formula, space group, case, expt., method, remark, result
orthorhombic Ag₃Sb, Pmm2, -, -, PBE+D3(BJ), -, DOS near E_F (about ±0.4 eV) 0.305 states/eV per atom
(112̄0) trigonal In₃AsSb₂ surface, P3m1, d_slab = 6.8 Å, -, DFT-PBEsol, -, valence band maximum below the vacuum level 4.7 eV
CuO, -, "(101) film, about 8 Å thick, with Se for the outermost O", -, DFT-PBEsol, "doubtful: the cells may be in different spin or electronic states, so their differences needn't come from the stated change", work function φ 5.0 eV
monoclinic Ni₃Sn₄, C2/m, -, volume = 17.86 Å³/atom (diffraction), DFT-PBE, -, V/N 18 A^3/atom